1. Ni2LaN4 in I4_1/a: DFT (PBEsol) incompressibility 145 GPa
2. C10H18 in P2_1/c, at 1 GPa: rVV10 volume 7 Å³/atom [experiment: C10H18 (P21/c) at ambient pressure: volume 7.68 Å³/atom (100 K, diffraction)]